Simulation summary

At the DFT-PBEsol level, NaHg (R-3m, #166) (remark: doubtful: it relaxed to a cell whose proportions differ from the given one's by over 8%) shows an E_form of -0.16 eV/atom. As measured, NaHg (Cmcm) has a formation enthalpy of -43 kJ/mol (298 K).
At the DFT-PBEsol level, Ba2LaTaO6 (P21/c, #14) (sheared by +6.75% between the [001] and [010] axes) shows a m_e* of 0.81 m₀.
According to MS0, In5GaAlN7 (R3m, #160) (-1.5% [0001] uniaxial strain, lateral dimensions fixed) has a calculated minimum direct band gap of 0.939 eV.
According to DFT-PBEsol, Au4TeSe5 (I4/m, #87) has a n(589 nm) of 1.792 and an imaginary part of the refractive index at 193 nm of 1.637.
According to revTPSS, InScZnO4 (R3m) (+2% biaxial strain in the (0001) plane) (remark: doubtful) has a hole eff. mass (directional harmonic avg.) of 0.726 m₀.
At the r2SCAN+D3(BJ) level, phenanthrene (C14H10) (3 GPa) shows an a-axis length of 7.811 Å, a lattice parameter b of 5.603 Å, a unit-cell edge length c of 8.907 Å, a calculated density of 1.525 g/cm3, a mean NN distance of 1.133 Å and a minimum first-shell coordination distance d_min of C of 1.076 Å. When C14H10 (P21) is measured, a = 8.458, b = 6.164, c = 9.482 Å (synchrotron powder X-ray diffraction, on the paper's own axes).
At the rigid-ion Morse (force field) level, Sr2Ti3O8 (C2/m, #12) shows a bulk modulus K of 106 GPa.
At the DFT-HSE06 level, Hg3ZnS2Se2 (Cmm2, #35) (under uniaxial strain of -1% in the [100] direction) shows a calculated minimum direct band gap of 0.635 eV.
At the DFT-PBEsol level, Rh4Co4Hg4Al3Ga (P-43m, #215) (3 GPa) shows a degree of spin polarisation around E_F of -16.01 % and a largest local spin magnetic moment μ_spin of 0.210 Bohr magnetons.
At the DFT (LDA) level, Pt5SnSb (P4/mmm, #123) (6 GPa) shows a mean density of states in a window of roughly ±0.2 eV centred on E_F of 0.428 states/eV per atom.
At the DFT-r2SCAN level, Ti2Pd5Cu (I4/mmm, #139) shows an E_form of -0.53 eV/atom.
According to PET-OMat-S (machine-learned potential), Ti2CrCN2 (Fmm2, #42) (8 GPa) has a volume of 9.2 Å^3/atom.